crystal; space group; theory; computed band gap Eg [eV]; experiment
V₂NaCsO₆; P1̄; r²SCAN; 3.49; -
Hf₂K₂O₅; Fddd; GGA-PBE; 3.54; -
Ni₂NbScSi₂; Pmn2₁; HSE; 0.00; -
BeRuSi; Fdd2; GGA-PBE; 0.72; -
Ba2Bi2O7; Imma; DD-r2SCANH with spin-orbit coupling; 1.96; -
Rb2CuGaBr6; I4/m; HSE; 0.54; -
LiVO₃ (lithium metavanadate); Pnma; HSE; 4.63; LiVO3 (C2/c): band gap = 3.1 eV (powder, 295 K, diffuse reflectance)
ThYTeBr₅; Pm; HSE; 2.54; -